Calculated properties

formula	symmetry	case	expt.	theory	remark	result
monoclinic ordered SnS$_{0.2}$Te$_{0.8}$	C2/m	-	-	DFT (r2SCAN)	-	density 6.161 g/cm³; mean distance to the nearest neighbour 3.060 Å; lattice constant a 14.65 Å; lattice constant b 4.435 Å; lattice constant c 10.81 Å; β of the conventional cell 119.4 °
monoclinic Ni$_{4}$CuAgIn$_{6}$	P2/m	uniaxial strain ∥ [100]: +2.4%, transverse dimensions constant	-	DFT-PBEsol	-	density of states within about 0.4 eV of the Fermi level 0.464 states/eV per atom; energy relative to the unstrained cell 5.433 meV/atom; uniaxial stress, positive in tension 3.904 GPa
IrBiTe	Pmn21	-	-	vdW-DF2	without LO-TO splitting	highest zone-center phonon 156 cm⁻¹
orthorhombic AgSbTe$_{2}$	Cmmm	-	AgSbTe2 (P4/mmm): volume = 27.91 Å³/atom (293 K, diffraction)	PET-MAD-S 1.6 (machine-learned potential)	-	volume 28.0 Å³ per atom
tetragonal ordered AgIn$_{0.5}$Ga$_{0.5}$Te$_{2}$	I-42m	-	-	DFT (r2SCAN)	without LO-TO splitting	highest zone-center phonon 210 cm⁻¹
trigonal NbMo$_{3}$Se$_{7}$Te	P3m1	-	-	GFN1-xTB (tight binding)	-	volume 19.3 Å³ per atom
monoclinic C$_{2}$H$_{9}$N$_{4}$O$_{4}$As	Cc	-	-	DD-r2SCANH	-	calculated smallest direct gap 8.674 eV
orthorhombic Bi$_{2}$TeO$_{6}$	Cmce	(100) biaxial strain, ε = -3%	-	DFT-PBEsol	-	energy relative to the unstrained cell 18.47 meV/atom; mean in-plane stress, positive in tension -7.218 GPa
cubic Pt$_{7}$Pd	Fm-3m	under 3 GPa	-	hybrid DFT (HSE06)	-	density of states within about 0.2 eV of the Fermi level 0.981 states/eV per atom
W3NbAl2N2	P3m1	-	-	DFT-PBEsol	-	density of states within about 0.2 eV of the Fermi level 0.687 states/eV per atom
cubic LiMgPtPb	F-43m	-	-	hybrid DFT (HSE06)	-	density of states within about 0.2 eV of the Fermi level 0.236 states/eV per atom; mean Fermi velocity 11.04 10⁵ m/s; shear modulus (Hill average) 32.60 GPa; Young's modulus (Hill average) 86.04 GPa; elastic constant C11 99.07 GPa; elastic constant C12 69.69 GPa
tetragonal NaLiBeGeSe$_{4}$	I-4	uniaxial strain ∥ [001]: +1%, transverse dimensions constant	-	SCAN0	-	calculated band gap 3.96 eV
monoclinic ordered In$_{0.625}$Ga$_{0.375}$As	C2/m	-	-	SevenNet-0 (machine-learned potential)	-	volume 22.0 Å³ per atom
Ga4SbAs3	Cm	+3% uniaxial strain along [001], other dimensions held	-	DFT (r2SCAN)	-	energy relative to the unstrained cell 8.195 meV/atom; uniaxial stress, positive in tension 3.480 GPa
hexagonal Sc$_{6}$ZnS$_{2}$	P-62m	-	-	PET-OMat-S (machine-learned potential)	-	formation energy -0.75 eV per atom
triclinic Li$_{7}$In	P-1	-	-	HISS	without LO-TO splitting	highest zone-center phonon 351 cm⁻¹